{"formula": "NaCl-type neodymium mononitride", "xc": "B3LYP", "remark": "4f levels left out", "calculated smallest valence-to-conduction band separation at the same k-point [eV]": 1.23}
{"formula": "CaBi2", "sg": "Cmcm", "measured": "volume 30.82 Å³/atom (diffraction)", "xc": "OFR2", "cell volume per atom [A^3/atom]": 30}